Simulation summary

We ran optB88-vdW on a sheet of HfTaTe4 (space group P2/m) (1 layer) (remark: doubtful: it includes the strain energy of another functional's geometry) and found that its formation energy per atom is -0.42 eV atom⁻¹. When an aluminum-for-iron substitution in L10 NiFe (space group P4/mmm, tetragonal) (substituted fraction x = 1/16) is calculated with PBEsol, the electronic density of states near the Fermi level (within about 0.4 eV) is 0.783 states/eV per atom, the electron spin polarization in an energy window around E_F is -30.78 %, the total magnetization of the cell is 47.57 μB and the maximum spin magnetic moment on a single atom is 2.562 μB. When the (11-20) face of ordered Mg0.5Zn0.5O (space group P-6m2, hexagonal) (thickness t = 7.0 Å) is calculated with PBE, the avg. NN distance r_NN is 1.978 Å, the vertical distance between the film's topmost and bottommost nuclei is 5.496 Å and the shortest nearest-neighbor distance is 1.954 Å. When gray arsenic is calculated with r2SCAN+D3(BJ), the V/N is 21.5 Å³/atom. In the lab, it shows a volume of 21.33 Å³/atom (78 K, diffraction).